Computed values

| crystal | symmetry | case | theory | remark | result | experiment |
|---|---|---|---|---|---|---|
| Cl5IIn4Na2 | C2/m | - | SCAN | doubtful: it includes the strain energy of another functional's geometry | E_form -1.23 eV per atom | - |
| L12-ordered Au3Cu | - | (110) in-plane biaxial strain of -2% | mBEEF | - | mean atomic volume 15.5 Å³/atom | unstrained Au3Cu (Pm-3m): volume = 17.07 Å³/atom (diffraction) |
| LaAl3C3 | P63/mmc | - | DFT-r2SCAN | - | mean atomic volume 13.4 Å³/atom | - |
| Au2BaMgSi2 | P-3m1 | - | MGGAC | - | near-Fermi-level density of states (DOS, window half-width ≈ 0.2 eV) 0.402 states/eV per atom | - |
| Cl3GeNa | R3c | - | DFT-PBEsol | - | direction-averaged optical dielectric constant 3.421; static refractive index n(0) averaged over directions 1.850; optical anisotropy Δn (n_e − n_o) -0.004 | - |
| O4PtRu | Cmmm | +2.4% biaxial (001) strain at constant perpendicular cell length | HISS | doubtful: the run may have ended in a false, metastable or unconverged electronic or spin state | calculated smallest valence-to-conduction band gap at the same k-point 0.904 eV | - |
| OSSb | I4/mmm | uniaxial ε_[110] = +2%, ε_⊥ = 0 | DFT-HSE06 | - | lowest q = 0 optical phonon frequency ν_opt (minus sign if imaginary) -137.8 1/cm | - |
| CuAg | Pmmn | - | r2SCAN+SOC | - | mean atomic volume 14.6 Å³/atom | - |